First-principles data

PBE run on CdMn3Te4 [P-3m1], at 3 GPa finished: lattice parameter a = 4.085 angstrom, lattice constant c = 13.05 angstrom, ρ = 6.936 g/cm3, average nearest-neighbor distance ⟨dNN⟩ = 2.847 angstrom, smallest first-neighbour distance of tellurium = 2.819 angstrom, d_max from Te to its first coordination shell = 2.995 angstrom
PBEsol run on PtSn4-type IrSn4, +1.5% biaxial strain in the (001) plane finished: computed bandgap energy = 0.0 eV; vs measured: unstrained IrSn4 (I41/acd): band gap = 0 eV (a metal, no gap)
PBE run on AsB2In4P5 [Pm, monoclinic] finished: ΔEf = 0.0 eV atom⁻¹
SevenNet-l3i5 (machine-learned potential) run on LiMoN2 [R3m], -1% biaxial strain in the (10-10) plane finished: mean atomic volume = 10 Å^3/atom